First-principles data

Task: estimate the PBE+D3(BJ) result for cadmium chloride in R-3m (remark: without LO-TO splitting).
Answer: top zone-centre optical mode 224 cm^-1

Q: What does DFT (PBEsol) give for rock-salt magnesium sulfide (5 GPa) (remark: without LO-TO splitting)?
A: The top zone-centre optical mode is 283 cm^-1.
When MgS (Fm-3m) at ambient pressure is measured, the highest zone-centre phonon is 240 cm⁻¹ (infrared spectroscopy).

Task: estimate the DFT (PBE) result for Ag2AlGaTe4 in I-4.
Answer: enthalpy of formation -0.3 eV per atom

Task: estimate the DFT (PBEsol) result for rock-salt strontium oxide in Fm-3m (-1% equibiaxial strain in (001)) (remark: without LO-TO splitting).
Answer: top zone-centre optical mode 226 cm^-1
In the lab, unstrained SrO (Fm-3m) shows a highest zone-centre phonon of 224.2 cm⁻¹ (TO mode).

Task: estimate the DFT (PBEsol) result for wurtzite zinc oxide.
Answer: mean atomic volume 12 Å³ per atom
Experimentally, it has a volume of 11.90 Å³/atom (293 K, diffraction).

Task: estimate the PBE0 result for rutile tin dioxide in P42/mnm (-3% equibiaxial strain in (001)).
Answer: theoretical band gap E_g 3.8 eV
In the lab, unstrained SnO2 (rutile, P42/mnm) shows a band gap of 3.7 eV.

Task: estimate the DFT (PBEsol) result for BaSr3Cl8 in Pm-3m.
Answer: B_0 37 GPa

Q: What does SevenNet-l3i5 (machine-learned potential) give for purple plague (AuAl2) in Fm-3m (+2% biaxial strain in the (001) plane, other dimensions held)?
A: The E_strain is 9.455 meV per atom and the mean in-plane normal stress in the tension-positive convention is 3.884 GPa.

Q: What does r2SCAN meta-GGA give for Ti2AlC MAX phase in P63/mmc (+3% biaxial strain in the (0001) plane)?
A: The phonon contribution to the basal-plane electrical resistivity at 300 K is 9.805 uOhm cm, the phonon-limited resistivity along the c axis at 300 K is 36.30 uOhm cm, the electron-phonon coupling constant λ is 0.173 and the mean free path of electrons at 300 K is 13.88 nm.
When unstrained Ti2AlC (P63/mmc) is measured, the resistivity is 36 μΩ cm (295 K) and the resistivity is 22.6 μΩ cm (298 K, electrical conductivity).

Task: estimate the PET-OMat-S (machine-learned potential) result for alpha-rhombohedral boron.
Answer: mean atomic volume 7 Å³ per atom
In experiments on it, the volume is 7.32 Å³/atom (diffraction).

Q: What does r2SCAN meta-GGA give for NbN in P63mc?
A: The crystallographic density D_x is 6.765 g cm⁻³, the mean nearest-neighbor separation is 1.973 angstrom, the unit cell dimension a is 3.176 angstrom, the lattice parameter c is 6.009 angstrom and the minimum nearest-neighbour distance for Nb is 1.973 angstrom.
Measurements on NbN (fcc, Fm-3m) find a density of 8.47 g/cm³.

Task: estimate the DFT-LDA result for Na4H3Cl in Pm-3m.
Answer: B_0 28 GPa